Calculated properties

| compound | symmetry | case | functional | remark | result | expt. |
|---|---|---|---|---|---|---|
| nickel | - | (001) surface, 10.4 Å thin film | PBE | doubtful: it includes the strain energy of another functional's geometry | surface energy 2.2 J/m^2 | Ni (Fm-3m): mean surface energy 1.81 J/m² (at the melting point) |
| AgCd2CCl | Pm | Hg substituting for Ag, 1 in 6 | r2SCAN+rVV10 | doubtful: it includes the strain energy of another functional's geometry | energy of substitution 0.4 eV | - |
| In₂CS | R3m, #160 | Si-for-In substitution (4-fold site), site fraction 1/26 | r2SCAN | doubtful | energy of substitution 0.6 eV | - |
| Al2AsP | Pmc21 | (010) surface, 6.8 Å film | PBEsol | - | surface energy 0.7 J/m^2 | - |
| Mg4TiN4 | P-43m | C substituting for N, 6.25% C | PBE | - | cell spin magnetic moment 0.999 Bohr magnetons; largest atomic spin magnetic moment 0.304 Bohr magnetons | - |
| NaLiAg₂In₄S₈ | C2, #5 | - | PET-MAD-S 1.6+D3(BJ) (machine-learned potential) | - | E_f -0.9 eV atom⁻¹ | - |
| Zn₃SSe₂ | P3m1, #156 | neutral S interstitial, 24-atom supercell, referenced to the pure elements | PET-OMat-S+D3(BJ) (machine-learned potential) | - | defect formation enthalpy ΔHf 1.8 eV | - |
| Mo₂SSe₂Te | P3m1, #156 | Br-for-Se substitution (site 1 of 2), site fraction 1/8 | r2SCAN+D3(BJ) | - | lattice parameter along the a axis 3.330 Å; lattice parameter c 13.10 Å; ⟨dNN⟩ (dopant site, 3-fold coordination) 2.643 Å; relative change in mean atomic volume 0.415 % | - |
| Ge5C3 | Cm | - | PET-OMat-S (machine-learned potential) | - | E_f 0.6 eV atom⁻¹ | - |
| alpha-cobalt | P6₃/mmc, #194 | (101̄0) surface, 12.8 Å thin film | r2SCAN | - | work function φ 4.8 eV | Co (P63/mmc): work function 5 eV (UPS) |
| Ba₂ZrNbO₆ | P4/mmm, #123 | neutral Nb interstitial, 30-atom supercell, referenced to the pure elements | PW91 | doubtful: it includes the strain energy of another functional's geometry | defect formation enthalpy ΔHf 7.4 eV | - |
| In₂GaP₃ | P3m1, #156 | neutral missing Ga atom, supercell size: 24 atoms | LDA | - | calculated largest eigenvalue gap in the neighborhood of the Fermi level 0.529 eV; calculated energy gap between occupied and unoccupied states 0.000 eV | - |
| silver indium selenide | P4/nmm, #129 | (100) surface, 3.9 Å thin film | PBE | - | work function φ 4.1 eV | - |
| C | Fd-3m | - | optB88-vdW | - | calculated energy band gap 4.7 eV | band gap 5.47 eV (diamond II) |
| BiMoN₃ | - | 2D sheet | PBEsol | - | electronic density of states near the Fermi level (within about 0.4 eV) 0.175 states/eV per atom | - |
| Si₃Sn₂C | P321, #150 | - | PBEsol | - | bulk elastic modulus 92 GPa | - |
| tetragonal hafnium oxide | - | (100) surface, 8.9 Å thin film | PET-OMAD-S+D3(BJ) (machine-learned potential) | - | surface energy 2.1 J/m^2 | - |
| aluminum nitride | F4̄3m, #216 | (110) surface, 6.2 Å thin film | PBE | - | ionisation energy 5.7 eV | AlN (P63mc): ionisation energy 9.5 eV (air-exposed epitaxial film, unchanged after sputter and anneal, synchrotron ARUPS) |
| RuCoGa2 | P4/mmm | - | LDA | - | density of states at the Fermi energy 0.537 states/eV per atom; ⟨vF⟩ 3.733 10⁵ m/s | - |
| Ba2SnPbZr4O12 | Amm2 | - | r2SCAN | doubtful | effective mass of electrons 1.11 m₀ | - |
| Ga₃As₂Sb | Imm2, #44 | (100) surface, 8.2 Å thin film | optB88-vdW | doubtful: it includes the strain energy of another functional's geometry | surface energy 0.6 J/m^2 | - |
| anti-CdCl2-type cesium oxide | - | (112̄0) surface, 10.3 Å thin film | BLYP | - | ionisation energy 1.1 eV | - |
| lanthanum copper oxyselenide | P4/nmm, #129 | (100) surface, 8.0 Å thin film | MACE-MPA-0 (machine-learned potential) | - | surface energy 0.7 J/m^2 | - |
| MgAl₃B₈ | P6/mmm, #191 | C-for-B substitution (site 2 of 2), x_C = 12.5% | LDA (VWN) | - | electronic density of states near the Fermi level (within about 0.4 eV) 0.144 states/eV per atom | - |
| Na₃HF₂ | C2/m, #12 | (001) surface, 12.7 Å thin film | PBE | - | z_max − z_min of the slab's atomic positions 11.74 Å; shortest interatomic distance d_min 2.221 Å | - |
| HfSe2 | - | neutral Se vacancy in a sheet, under +1% of biaxial strain in its plane, 36-atom cell | PBE | doubtful | cell spin magnetic moment 0.004 Bohr magnetons | - |
| Nb₂WMo₂ | R3̄m, #166 | - | PET-MAD-S 1.6 (machine-learned potential) | - | volume per atom 17 Å^3/atom | - |
| CoCuAl | F4̄3m, #216 | - | PBEsol | - | softest optical mode frequency at q = 0 (negative if unstable) 209.7 cm^-1 | - |
| Bi₃Sb₂AsSe₃Te₆ | - | 2D sheet | PBEsol | - | E_f -0.1 eV atom⁻¹ | - |
| ordered Ga₀.₅Al₀.₅N | P4/mmm, #123 | (110) surface, 6.2 Å thin film | PBEsol | - | average nearest-neighbor distance ⟨dNN⟩ 2.041 Å; z_max − z_min of the slab's atomic positions 4.277 Å; shortest interatomic distance d_min 1.978 Å | - |
| Ga₂AsBi | R3m, #160 | (112̄0) surface, 4.2 Å thin film | vdW-DF-cx | - | calculated energy band gap 1.2 eV | - |
| zirconium germanate | Cmmm, #65 | - | LDA | - | volume per atom 11 Å^3/atom | ZrGeO4 (I41/a): volume 10.41 Å³/atom (diffraction) |